When ZnGa2SeSTe2 in P1 ((100) biaxial strain, ε_∥ = -3%, ε_⊥ = 0) is calculated with r2SCAN, the theoretical E_g is 1.8 eV.
We ran r2SCAN on Au2AgGa in P4/mmm and found that its DOS within ~0.2 eV of E_F is 0.331 states/eV per atom, its average electron speed at the Fermi level is 10.47 10⁵ m/s, its ħω_p (directional average) is 8.318 eV, its unscreened plasma energy in the basal plane is 8.610 eV, its bare c-axis plasma frequency ω_p,c is 7.701 eV and its directionally averaged resistivity–mean free path product is 8.601 10⁻¹⁶ Ω m².
We ran HSE06 on PtSn in P2_13 and found that its average volume per atom is 20 Å³ per atom. As measured, PtSn (P63/mmc) has a volume of 19.81 Å³/atom (diffraction).
When TiGe in P4/mmm is calculated with OFR2, the DOS within ~0.2 eV of E_F is 0.541 states/eV per atom and the average electron speed at the Fermi level is 3.924 10⁵ m/s.
When CdS in P4_2/mnm is calculated with r2SCAN, the theoretical E_g is 1.7 eV. As measured, CdS (P63mc) has a band gap of 2.58 eV (at 1.3 K).
We ran r2SCAN on Hf2AlSi2 in Immm and found that its E_f is -0.7 eV per atom.
When TaRuIrCu in Pmmm is calculated with PBEsol, the average volume per atom is 14 Å³ per atom.
When Pb3SnSTe3 in R3m (+2% uniaxial strain along [0001]) is calculated with PBEsol (remark: doubtful: differences from other cells or methods may come from unequal k-meshes, smearings or other settings), the lowest zone-center optical phonon frequency (negative if imaginary) is 34.02 cm-1.